[MACE-MPA-0 (machine-learned potential)] trigonal In₅GaSb₅As (P3m1, trigonal): K_0 = 43 GPa
[PBEsol] orthorhombic Zn₃Al (Cmmm, orthorhombic): K_0 = 86 GPa
[MACE-MPA-0 (machine-learned potential)] tetragonal Co₂IrSi₃ (P4/mmm, tetragonal): K_0 = 274 GPa
[PBEsol] MoP (P-6m2): K_0 = 238 GPa [observed: bulk modulus = 213 GPa (WC-type hexagonal, powder, 300 K, high-pressure synchrotron XRD)]
[PBEsol] FeNiSi8 (Cmmm): K_0 = 147 GPa
[PBEsol] rhombohedral Sr₂AgP (R3̄m, rhombohedral): K_0 = 29 GPa
[PBEsol] hexagonal TaAs₂ (P6₄22, hexagonal): K_0 = 160 GPa
[PBEsol] Cd4Zn3Se7 (R3m): K_0 = 56 GPa
[PBEsol] CdHg2ZnTe4 (Cm): K_0 = 43 GPa
[PET-MAD-S 1.6 (machine-learned potential)] orthorhombic Ta₃Ti₂W (Cmmm, orthorhombic): K_0 = 134 GPa
[PET-MAD-S 1.6 (machine-learned potential)] monoclinic KSbSe₂ (C2/c, monoclinic): K_0 = 15 GPa
[PET-OMAD-S (machine-learned potential)] EuGe2-type BaSi₂: K_0 = 52 GPa [observed: BaSi2 (Pnma): bulk modulus = 27.9 GPa]
[EAM (force field)] Ag10PtAu (Fmmm): K_0 = 108 GPa
[PBEsol] tetragonal SrCr₂C₂ (I4/mmm, tetragonal): K_0 = 92 GPa
[EAM (force field)] PtCo3 (Pm-3m): K_0 = 193 GPa
[PET-OMat-S (machine-learned potential)] tetragonal Ca₃MgCuAg (I4/mmm, tetragonal): K_0 = 31 GPa
[PET-OMat-S (machine-learned potential)] trigonal Ba₂LaS₃ (P3̄m1, trigonal): K_0 = 52 GPa
[PBEsol] trigonal Al₃PAs₂ (P3m1, trigonal): K_0 = 77 GPa
[PBEsol] tetragonal CSi₂ (I4̄m2, tetragonal): K_0 = 156 GPa
[PBEsol] orthorhombic Ni₂AgAl₃ (Cmmm, orthorhombic): K_0 = 151 GPa
[PBEsol] MoAs2 (C2/m), at 20 GPa: K_0 = 244 GPa
[SevenNet-0 (machine-learned potential)] cubic YRhPtZn (F4̄3m, cubic) (remark: doubtful: the cell is unstable against strain in DFT): K_0 = 128 GPa
[HISS+SOC] hR24-WB3 (R-3m): K_0 = 322 GPa
[MACE-MPA-0 (machine-learned potential)] hexagonal AgCu₂ (P6₃/mmc, hexagonal): K_0 = 110 GPa